Calculated properties

| formula | space group | theory | remark | result | observed |
|---|---|---|---|---|---|
| Ti2Mn2CoRhSi2 | P-4m2, no. 115 | r2SCAN meta-GGA | - | modulus of rigidity 143 GPa; elastic modulus 359 GPa; Poisson's ratio σ 0.25; crystallographic density Dx 7.32 g/cm^3; B 239 GPa; universal elastic anisotropy (AU) 0.01 | - |
| BaAg2SbTe4 | I222, no. 23 | r²SCAN+rVV10 | - | wavelength of the dip in R(λ) 510 nm; dip reflectivity R_dip 29 % | - |
| gamma-eucryptite (LiAlSiO4) | - | r2SCAN meta-GGA | - | electron effective mass 0.51 mₑ | - |
| anti-Ruddlesden-Popper Na4OI2 | - | r2SCAN meta-GGA | - | O-site Vzz -0.21 ×10²¹ V/m²; electric field gradient asymmetry η at the oxygen nucleus 0.00; magnitude of the O quadrupole coupling constant 0.133 MHz; maximum oxygen nuclear quadrupole resonance (NQR) frequency 0.040 MHz; I-site Vzz 0.13 ×10²¹ V/m²; electric field gradient asymmetry η at the iodine nucleus 0.00 | - |
| LaFeGe3 | I4mm | r2SCAN meta-GGA | metallic, and in good metals electrons carry most of the heat | K/μ 1.64; longitudinal speed of sound 4.64 km s⁻¹; transverse elastic wave velocity vt 2.69 km s⁻¹; Debye velocity 2.99 km s⁻¹; ΘD 332 K; theoretical minimum κL 0.78 W/m-K | Debye temperature = 298 K (polycrystal, calorimetric, adiabatic heat-pulse calorimetry) |
| HfZrC | C2/m, no. 12 | r2SCAN meta-GGA | - | N(EF) with SOC 0.59 per eV per atom; atomisation energy per atom including spin-orbit effects 7.13 eV per atom | - |
| C6H10Cu4I4N8S2 | P-1, no. 2 | r²SCAN+rVV10 | - | 45 component of the elastic stiffness tensor in Voigt notation 1.1 GPa; 46 component of the elastic stiffness tensor in Voigt notation -0.8 GPa; 56 component of the elastic stiffness tensor in Voigt notation 2.3 GPa | - |
| CrCoNiRh | Pmmm, no. 47 | r2SCAN meta-GGA | - | free-carrier plasma energy without interband screening 4.79 eV; smallest principal Drude plasma energy ħω_p 4.63 eV; quasi-static Q_LSPR (−ε1/ε2) at 633 nm 0.14; solar absorptance of an opaque sample 32 %; daylight transmission at 10 nm thickness 9 %; hyperbolic bandwidth 0.00 eV | - |